First-principles data

| compound | symmetry | system | measured | functional | remark | result |
|---|---|---|---|---|---|---|
| Fe₇Ni₃ | No. 12 | - | - | r2SCAN meta-GGA | - | formation energy -0.04 eV per atom |
| LiSbSe₂ | No. 141 | - | - | r2SCAN meta-GGA | - | density 5.16 g/cm³; energy above competing phases 11 meV/atom; cohesive energy 3.00 eV/atom; states at Fermi level 0.03 per eV per atom |
| β-bismuth(I) iodide | No. 12 | - | band gap 0.14 eV (ARPES on cleaved) | HSE06 hybrid DFT | - | computed least direct gap 1.25 eV |
| Ti₂NH | No. 156 | - | - | r2SCAN meta-GGA | - | volume 9.6 Å³ per atom |
| Sb₂TeBr | No. 166 | - | - | HSE06 hybrid DFT | - | computed least direct gap 0.30 eV |
| CsBO2 | R-3c | - | - | r2SCAN meta-GGA | - | bulk modulus 27 GPa |
| Mg₂Pt₃Sn₂ | No. 115 | - | - | r2SCAN meta-GGA | - | volume 18.6 Å³ per atom |
| lithium oxide bromide antiperovskite | - | - | - | r2SCAN meta-GGA | - | magnetic moment 0.00 μB per atom |
| (112̄0)-oriented Zr₇Ir₃ surface | No. 186 | - | - | r2SCAN meta-GGA | - | surface energy 1.80 J/m² |
| Cr₃AlB₄ | No. 47 | - | - | r2SCAN+DMFT at 600 K with a fixed double counting, paramagnetic | - | paramagnet's gap by DMFT 0.0 eV; mass enhancement by DMFT 1.30; electronic heat capacity coefficient γ by DMFT, per formula unit 12.0 mJ/(mol K²); largest instantaneous local moment along one axis by DMFT 1.88 μB; paramagnet's largest lasting local moment along one axis by DMFT 0.30 μB |
| TiV5C6 | C2/m | - | - | r2SCAN+DMFT at 600 K with a fixed double counting | - | magnetic ions' share of the states at the poorer edge of the gap by DMFT, taken as 0 if there is no gap or a wide band sets it 0.00 % |
| Ga₂SiSe | No. 122 | gap: HSE06, wavelength: 2000, thickness: 500 | - | r2SCAN+rVV10 with independent particles and HSE06's gap | - | spread of the onset of absorption between polarisations 0.06 eV; absorption coefficient at 2000 nm 0.00 per μm; limiting solar efficiency of a film 500 nm thick 20.4 %; electronic permittivity by independent particles 10.37 |
| Rb4U3O8(AsO4)2 | P21/m | - | - | r2SCAN+rVV10 | - | volume 16.9 Å³ per atom |
| Nd₃CoP₂ | No. 62 | - | - | r2SCAN meta-GGA | - | bulk modulus 81 GPa |
| Cu2CdSiSeS3 | Cm | - | - | r2SCAN meta-GGA | - | magnetic moment 0.00 μB per atom |
| (101̄7)-oriented MgZnTi₂O₆ surface | No. 146 | - | - | r2SCAN meta-GGA | - | surface energy 1.06 J/m² |
| Bi2MgSnO6 | R3 | - | - | r2SCAN meta-GGA | - | bulk modulus 93 GPa |
| MnNiSi₂ | No. 11 | - | - | the RPA on formation and cohesion (on r2SCAN's orbitals) | - | cohesive energy by the RPA 4.17 eV per atom |
| Ag3P11 | Cm | (010) surface | - | r2SCAN meta-GGA | - | surface energy 0.50 J/m² |
| ScRhAu2 | P4/mmm | - | - | r2SCAN meta-GGA | - | magnetic moment 0.00 μB per atom |
| CdSnGeAsP | P1 | - | - | r2SCAN meta-GGA | - | magnetic moment 0.00 μB per atom |
| ZnBeTe₂ | No. 115 | - | - | G0W0 with the Wannier-Mott model (from r2SCAN) | estimated for the indirect exciton, with the direct one at 3.21 eV, and with the binding by the Wannier-Mott model | computed optical gap by G0W0 and the Bethe-Salpeter equation 2.94 eV |
| Hg₂Cd₂ZnTe₅ | No. 8 | - | - | r2SCAN+rVV10 | - | magnetic moment 0.00 μB per atom |
| Al2SiTe | C2/m | no spin | - | r2SCAN meta-GGA | - | volume 26.5 Å³ per atom |
| SiAs₄Te₈ | No. 216 | - | - | derived from diffusion Monte Carlo on cohesion (with LDA's fixed nodes) and from the RPA on formation and cohesion (on r2SCAN's orbitals) | - | shortfall of the RPA's cohesive energy 0.11 eV per atom |
| Y₁₂Ni₆Pb | No. 204 | - | - | r2SCAN meta-GGA | - | bulk modulus 60 GPa |
| orthorhombic gadolinium orthochromite | - | - | volume 11.13 Å³/atom (diffraction) | r2SCAN+U | - | volume 11.2 Å³ per atom |
| (001)-oriented BaCr₂As₂ surface | No. 139 | - | - | r2SCAN meta-GGA | - | work function 1.40 eV |
| BaAg2MnV2O8 | P-3 | - | - | PBEsol+DMFT at 600 K | - | magnetic ions' share of the states at the poorer edge of the gap by DMFT, taken as 0 if there is no gap or a wide band sets it 1 % |
| Na₃Ca₃AlAs₄ | No. 186 | - | - | r2SCAN+rVV10 | - | density 3.15 g/cm³; energy above competing phases -33 meV/atom; cohesive energy 3.41 eV/atom |
| Ca₃Si₂As₄ | No. 14 | - | - | r2SCAN meta-GGA | - | shear modulus 39 GPa; Young's modulus 95 GPa |
| OsO2 | P42/mnm | - | - | r2SCAN meta-GGA | - | shear modulus 109 GPa; Young's modulus 292 GPa |